Calculated properties

## ZnO (P3m1), Cd$_{Zn}$ defect (site 6 of 6), 1 of 18 replaced
HSE06 hybrid DFT results
theoretical largest gap near E$_{F}$: 2.303 eV
theoretical energy gap between occupied and unoccupied states: 2.303 eV
expt.: undoped ZnO (hexagonal): band gap = 3.2 eV (300 K, direct)

## Ga2SeTe2 (Cm), Pb substituting for Ga (next to 1 Se and 3 Te), 1 in 12
TASK results
theoretical largest gap near E$_{F}$: 0.833 eV
theoretical energy gap between occupied and unoccupied states: 0.000 eV
expt.: undoped Ga2SeTe2 (defect zincblende, vacancies without long-range order, F-43m): band gap = 1.27 eV (optical transmission and reflectance)

## LuHCl, C substituting for H in a sheet, 1 in 8
HSE12 results
theoretical largest gap near E$_{F}$: 1.252 eV
net spin magnetic moment per cell: 1 μB
highest spin magnetic moment among all atomic sites: 0.139 μB

## Al$_{6}$As$_{5}$Sb (Pmm2)
HSE06 hybrid DFT results
theoretical largest gap near E$_{F}$: 1.490 eV
theoretical energy gap between occupied and unoccupied states: 1.490 eV